Simulation summary

[r2SCAN+SOC] potassium vanadium selenide (K₃VSe₄) in #217: electron effective mass = 1.14 m_e
[HSE06] barium manganese oxide (BaMnO₂) in #63: theoretical band gap = 0.00 eV
[r²SCAN] SnGe₂N₄ in #74, +1.5% biaxial strain in the (010) plane (remark: without LO-TO splitting): highest zone-center phonon = 768 cm-1
[WC] Au3NbSe3Te in R3m (remark: doubtful: it includes the strain energy of another functional's geometry): formation energy = -0.27 eV/atom
[HSE06] Ba-Au-Cu compound Ba₂AuCu in #225, on the lattice of Ca2AuCu: density of states within about 0.2 eV of the Fermi level = 0.677 states/eV per atom, mean Fermi velocity = 5.663 10⁵ m/s
[MACE-MPA-0 (machine-learned potential)] lithium scandium iridium antimonide (LiScIrSb) in #216: shear modulus (Hill average) = 68.46 GPa, Young's modulus (Hill average) = 178.9 GPa, elastic constant C11 = 211.1 GPa, elastic constant C12 = 125.9 GPa, elastic constant C44 = 94.05 GPa, Poisson's ratio (Hill average) = 0.307
[MS2] Cs3Rb3Au2Br4 in C2/m (remark: doubtful: it includes the strain energy of another functional's geometry): energy of mixing from Rb3AuBr2 and Cs3AuBr2 in the Immm structure = 4.249 meV/atom
[BEEF-vdW] 1T-CrTe2 in P-3m1: density of states within about 0.2 eV of the Fermi level = 0.524 states/eV per atom, mean Fermi velocity = 5.075 10⁵ m/s, spin polarisation near the Fermi level = 41.43 %, largest spin moment on one atom = 2.863 μB
[r²SCAN] Rb2CaCl2I2 in I4/mmm, +2% biaxial strain in the (001) plane: lattice constant a = 5.486 Å, lattice constant c = 18.43 Å, density = 3.207 g/cm³, mean distance to the nearest neighbour = 3.106 Å, shortest distance from Ca to its first shell of neighbours = 2.743 Å, longest distance from Ca to its first shell of neighbours = 2.743 Å
[TPSS] Ca3SeSi3 in Cmmm: theoretical band gap = 0.00 eV
[MS1] Zn6SnO8 in Fm-3m: hole mass (harmonic mean over directions) = 0.837 m_e
[optB88-vdW] HfTi2CuAu2Al3 in Amm2: formation energy = -0.44 eV/atom
[r²SCAN] Mg-Sc-Cu compound MgSc₃Cu₂ in #123: formation energy = -0.21 eV/atom
[PBEsol] Ca₂SeF₂ in #139: formation energy = -3.13 eV/atom
[PBEsol] KNa₂Au₃SbP in #160, -0.8% biaxial strain in the (0001) plane: volume = 24.1 Å³/atom
[HSEsol+SOC] Ni-Au-Cd compound Ni₂AuCd in #123, -1% uniaxial strain along [100]: theoretical band gap = 0.00 eV
[HSE06] Zn-Ag compound Zn₅Ag in #123 (remark: doubtful: it includes the strain energy of another functional's geometry): formation energy = 0.01 eV/atom
[HSE06] ordered TiS₁.₇₅Te₀.₂₅ in #160: theoretical smallest direct gap = 0.436 eV, shear modulus (Hill average) = 30.41 GPa, Young's modulus (Hill average) = 75.42 GPa, elastic constant C11 = 85.40 GPa, elastic constant C12 = 27.33 GPa, elastic constant C13 = 26.62 GPa
[HISS] C11b Cr₂Al, +1.6% biaxial strain in the (110) plane, other dimensions held: density of states within about 0.2 eV of the Fermi level = 0.384 states/eV per atom, mean Fermi velocity = 5.511 10⁵ m/s, energy relative to the unstrained cell = 9.386 meV/atom, mean in-plane stress, positive in tension = 7.412 GPa
[PBEsol] Sb₂Te₂Se in #71 (remark: without LO-TO splitting): highest zone-center phonon = 152 cm-1 [observed: Sb2Te2Se (rhombohedral tetradymite-type, R-3m): highest zone-centre phonon 168 cm⁻¹ (300 K, polarised micro-Raman)]
[HISS] Lu2BiAsO8 in C2: theoretical smallest direct gap = 3.972 eV
[HSE06] LiNbTeO₆ in #146: theoretical smallest direct gap = 4.260 eV
[PET-MAD-S 1.6 (machine-learned potential)] CuAuZnSiSe₄ in #82: volume = 22.4 Å³/atom
[DD-r2SCANH+SOC] LaGe₂TaO₈ in #119: theoretical smallest direct gap = 5.772 eV